DFT results

rVV10 gives La4SeS3At4 in Cm a mean atomic volume of 37.4 Å³/atom.

HSE06 gives Sr4Po3S in Pm-3m, #221 a calculated bandgap energy of 2.45 eV.

HSE06+BSE gives Al2S2Se in I41md, #109 a 589 nm refractive index with excitonic contributions included of 2.346.

WC predicts that Ti2InSi in P4/mmm, #123 has a calculated bandgap energy of 0.00 eV.

MACE-MPA-0 (machine-learned potential) gives GdSnN in P4/nmm, #129 a formation enthalpy of -0.80 eV atom⁻¹.

PET-OMat-S (machine-learned potential) gives Ni3InAl2 in P4/mmm, #123 an elastic stiffness constant C44 of 80.07 GPa, a ν (Hill average) of 0.303, a longitudinal sound speed in the polycrystalline material of 5.537 km/s, an isotropic aggregate VS of 2.942 km/s and a ΘD (elastic) of 414.2 K.

CHGNet 0.3.0 (machine-learned potential) gives TiGaSi in Cmcm, #63 ([010] axis strained uniaxially by +1.6%) a ΔE vs. the undeformed cell of 0.687 meV per atom and a uniaxial stress (tension positive) of 0.830 GPa.

WC gives AgLiAl2Se4 in I-4, #82 (remark: doubtful) a directionally averaged hole effective mass (harmonic mean) of 1.415 mₑ.

TM predicts that SnHg3S4 in P-43m, #215 has a conduction-band effective mass of 0.30 mₑ.

GFN1-xTB (tight binding) gives Si5Ge in P3m1, #156 a mean atomic volume of 22.3 Å³/atom.

rMS-RPBEl gives hcp Co in P63/mmc a mean atomic volume of 10.6 Å³/atom. As measured, it has a volume of 11.08 Å³/atom (diffraction).

PBEsol gives magnesium orthogermanate in Imma, #74 a mean atomic volume of 10.3 Å³/atom. When Mg2GeO4 (Fd-3m) is measured, the volume is 10.01 Å³/atom (diffraction).

HSE06 gives Ca2ZrTiO6 in C2/m, #12 (lattice fixed to that of Sr2ZrTiO6) a calculated bandgap energy of 4.16 eV.

r2SCAN gives Sc3Ag2Al in P-3m1 a ρ0 × λ (∥ c) of 22.29 10⁻¹⁶ Ω m².

PET-MAD-S 1.6 (machine-learned potential) gives Cu4Si in I4/m a Hill shear modulus of 52.02 GPa, an aggregate Young's modulus Y (VRH) of 138.9 GPa, an elastic stiffness constant C11 of 199.9 GPa, an elastic stiffness constant C12 of 102.9 GPa, an elastic stiffness constant C13 of 119.9 GPa and an elastic stiffness constant C33 of 177.8 GPa.

PBEsol gives Mg4HfSnO8 in F-43m, #216 a Hill shear modulus of 66.40 GPa, an aggregate Young's modulus Y (VRH) of 173.7 GPa, an elastic stiffness constant C11 of 207.0 GPa, an elastic stiffness constant C12 of 122.6 GPa and an elastic stiffness constant C44 of 89.98 GPa.

HSE06 gives HfTaO4 in I41md, #109 (lattice fixed to that of HfVO4) (remark: doubtful: the run may have ended in a false, metastable or unconverged electronic or spin state) an electronic density of states near the Fermi level (within about 0.4 eV) of 0.351 states/eV per atom.

PBEsol predicts that BaSr2HfSn2O9 in P3m1 has a mean atomic volume of 13.7 Å³/atom.

r2SCAN gives Ca2ZnNSb in P4/mmm, #123 a formation enthalpy of -0.88 eV atom⁻¹.

CHGNet 0.3.0 (machine-learned potential) predicts that FeAlO4 in P21/c (on the lattice of RuAlO4) (remark: without LO-TO splitting) has a top zone-centre optical mode of 562 cm-1.

HSE06 gives Si2CGe in Pmm2, #25 ([010] axis strained uniaxially by -0.75%) a ΔE vs. the undeformed cell of 0.581 meV per atom and a uniaxial stress (tension positive) of -1.685 GPa.

r2SCAN+rVV10 gives Mo3Al2 in P4/mbm an electronic density of states near the Fermi level (within about 0.2 eV) of 0.743 states/eV per atom.

r2SCAN predicts that BaSrCdF6 in Imm2, #44 has a cell length a of 4.114 Å, a length of lattice vector b of 5.837 Å, a lattice parameter c of 12.14 Å, a volumetric mass density of 5.142 g cm⁻³ and an average nearest-neighbor distance of 2.417 Å.

rVV10+SOC predicts that MoTiSe2Te2 in P2/m, #10 has an electronic density of states near the Fermi level (within about 0.2 eV) of 0.785 states/eV per atom.

B3PW91 predicts that Ag2CdGeSeTe3 in Cm, #8 has a calculated bandgap energy of 0.81 eV.

PBEsol gives Cs2SiAsP in Ima2 a directionally averaged hole effective mass (harmonic mean) of 0.688 mₑ, a Hill shear modulus of 8.25 GPa, an aggregate Young's modulus Y (VRH) of 21.53 GPa, a highest Gamma-point phonon wavenumber of the calculated cell of 458.5 cm-1, a Cs2SiP2–Cs2SiAs2 mixing energy (Ibam endmembers as reference) of 2.384 meV per atom and a ν (Hill average) of 0.304.

HSE06 predicts that Cs2Ca2SbBi in P4mm, #99 has a calculated bandgap energy of 1.88 eV.

HSE06 predicts that LaFeSi3 in I4mm, #107 has an elastic stiffness constant C33 of 221.1 GPa, an elastic stiffness constant C44 of 73.18 GPa, a ν (Hill average) of 0.243, a longitudinal sound speed in the polycrystalline material of 6.349 km/s, an isotropic aggregate VS of 3.700 km/s and a ΘD (elastic) of 478.4 K.

AM05 predicts that NbTi2SiC4 in P3m1 has a formation enthalpy of -0.01 eV atom⁻¹.

SOGGA gives SrZnCdF6 in P312, #149 a static dielectric constant ε0 of 8.2.

PBEsol predicts that Cu5ZnSe in P4/mmm, #123 has a formation enthalpy of 0.00 eV atom⁻¹.

r2SCAN gives BiMoN3 in Cmcm, #63 a mean atomic volume of 14.6 Å³/atom.